Q: What does r²SCAN+D3(BJ) give for orthorhombic C$_{14}$H$_{9}$I (space group Pnma)?
A: The electron effective mass is 2.05 m0.

Q: What does DFT-LDA give for Bi4SSeTe4 (space group Cm)?
A: The electron effective mass is 0.14 m0.

Task: estimate the r²SCAN result for hexagonal zinc sulphide (space group P6$_{3}$mc) (at p = 5 GPa).
Answer: electron effective mass 0.20 m0
When ZnS (F-43m) at ambient pressure is measured, the electron mass is 0.2 m_e (infrared cyclotron resonance in pulsed fields).

Task: estimate the GGA-PBEsol result for orthorhombic Na$_{2}$NiO$_{2}$ (space group Immm) (-1.5% (100) biaxial strain).
Answer: electron effective mass 1.17 m0

Task: estimate the r²SCAN+rVV10 result for C2Br6Zn (space group P21/c) (at 2 GPa).
Answer: electron effective mass 1.01 m0

Q: What does HSE give for WO3 (space group Pbcn) (-2% biaxial strain in the (001) plane) (remark: doubtful: the result may have an error that comes from the set-up or the analysis)?
A: The electron effective mass is 0.39 m0.
Experimentally, unstrained WO3 (P21/c) has an electron mass of 0.9 m_e (298 K, approximate value).

Task: estimate the r²SCAN result for orthorhombic ScInSi$_{2}$O$_{7}$ (space group Imma) (-2% (001) biaxial strain).
Answer: electron effective mass 0.54 m0

Task: estimate the SCAN result for rhombohedral Be$_{2}$Cd$_{3}$Se$_{2}$Te$_{3}$ (space group R3m).
Answer: electron effective mass 0.13 m0

Task: estimate the GGA-PBEsol result for rhombohedral CaMgPH (space group R$\bar{3}$m) (+2% (0001) biaxial strain, out-of-plane dimension fixed).
Answer: electron effective mass 0.48 m0

Task: estimate the r²SCAN+D3(BJ) result for triclinic C$_{16}$H$_{4}$Cl$_{4}$N$_{4}$ (space group P$\bar{1}$) (remark: doubtful).
Answer: electron effective mass 4.16 m0

Q: What does HSEsol give for monoclinic Ga$_{4}$AlBP$_{4}$Sb$_{2}$ (space group Cm) (fixed Ga$_{4}$AlBAs$_{4}$Sb$_{2}$ cell)?
A: The electron effective mass is 0.11 m0.

Q: What does PBEsol+D3(BJ) give for monoclinic Au$_{2}$CdSiS$_{3}$Se (space group Cm)?
A: The electron effective mass is 0.40 m0.

Task: estimate the r²SCAN result for monoclinic CaMg$_{5}$Se$_{6}$ (space group C2/m).
Answer: electron effective mass 0.36 m0

Task: estimate the HSE06+D3 result for orthorhombic ScHSSe (space group Cmc2$_{1}$).
Answer: electron effective mass 1.00 m0

Q: What does r²SCAN give for RbAuCl4 (space group C2/c) (remark: doubtful: the result may have an error that comes from the set-up or the analysis)?
A: The electron effective mass is 6.95 m0.

Q: What does r²SCAN+D3(BJ) give for monoclinic C$_{2}$N$_{2}$O$_{6}$S$_{2}$ (space group C2/c) (remark: doubtful)?
A: The electron effective mass is 4.39 m0.

Q: What does r²SCAN give for B-tantala (-1.5% uniaxial deformation along [100])?
A: The electron effective mass is 1.61 m0.

Task: estimate the r²SCAN result for trigonal La$_{3}$YLu$_{2}$O$_{9}$ (space group P3m1).
Answer: electron effective mass 2.13 m0

Task: estimate the HSE result for monoclinic Ca$_{2}$Ti$_{2}$SnO$_{8}$ (space group C2/m) (-3% uniaxial deformation along [001]) (remark: doubtful).
Answer: electron effective mass 2.08 m0

Q: What does HSE give for tetragonal Rb$_{2}$CdGeSe$_{4}$ (space group I$\bar{4}$) ([100], [001] shear strain component = +4.5%)?
A: The electron effective mass is 0.30 m0.

Task: estimate the TASK result for trigonal SnGe$_{4}$Si$_{7}$ (space group P3m1) (remark: doubtful: the gap is so narrow that the bands may be inverted).
Answer: electron effective mass 0.28 m0

Task: estimate the GGA-PBEsol result for tetragonal Ca$_{2}$ScNbO$_{6}$ (space group P4/mmm) (remark: doubtful).
Answer: electron effective mass 0.41 m0

Q: What does HSE06+D3 give for monoclinic C$_{6}$H$_{6}$N$_{2}$O$_{4}$S (space group Cc) ([001], [010] shear strain component = +0.75%) (remark: doubtful)?
A: The electron effective mass is 4.68 m0.

Q: What does GGA-PBEsol give for rhombohedral Sr$_{2}$BiI (space group R$\bar{3}$m) (remark: doubtful)?
A: The electron effective mass is 0.35 m0.